DFT results

Compound, Symmetry, System, Method, Cell volume per atom [Å³/atom], lab value
RuSn2, "I4/mcm, #140", at 5 GPa, PBEsol, 19, RuSn2 (I4/mcm) at ambient pressure: volume 19.37 Å³/atom (diffraction)